Computed values

Crystal	Space group	System	Functional	Calculated band gap [eV]	experiment
monoclinic BLaO$_{3}$	-	(010) slab, 10.3 Å thick	HSE06+D3(BJ)	5.51	-
N$_{6}$NbTa$_{5}$	P$\bar{6}$2m	(10$\bar{1}$0) slab, 4.5 Å thick	r2SCAN meta-GGA	0.00	-
2H beta-GaSe	-	free-standing 2D crystal, 2 monolayers	HSE06@PBE	2.23	GaSe (P63/mmc): optical gap 3.3 eV (nanostructure, 1 layer, cathodoluminescence)
chalcopyrite MgP$_{2}$Si	-	(110) slab, 4.1 Å thick	DFT (PBEsol)	1.29	bulk MgP2Si (chalcopyrite, I-42d): band gap 2.34 eV (UV-vis-NIR transmittance)
Hf4PdCd	C2/m	-	DFT (PBE)	0.00	-
As$_{2}$Ga$_{5}$P$_{2}$Sb	Cm	-	DFT-LDA	0.34	-
bulk Janus 3R-MoSSe	-	free-standing 2D crystal, 2 monolayers	r²SCAN+rVV10	0.91	MoSSe (P3m1): optical gap 1.68 eV (film, 1 layer, photoluminescence)
1T-S$_{2}$Ta	-	free-standing 2D crystal, 1L	rev-vdW-DF2	0.00	-
CdH$_{2}$SnSr	P3m1	(11$\bar{2}$0) slab, 11.9 Å thick	r2SCAN meta-GGA	0.53	-
tetragonal Bi$_{2}$Pd	-	free-standing 2D crystal, 4 monolayers	DFT-LDA	0.00	bulk Bi2Pd (I4/mmm): band gap 0 eV (a metal, no gap)
SbSn$_{2}$	P2	-	DFT (PBE)	0.00	-
marcasite-type CuSe$_{2}$	-	(100) slab, 10.1 Å thick	DFT (PBE)	0.00	bulk CuSe2 (Pa-3): band gap 0 eV (a metal, no gap)